First-principles data

[PET-OMAD-S (machine-learned potential)] Cs₂SnI₆ (Fm-3m), +1% strain applied along the [001] axis: cell volume per atom = 42.8 Å³ per atom; vs lab value: unstrained Cs2SnI6 (Fm-3m): volume 43.67 Å³/atom (293 K, diffraction)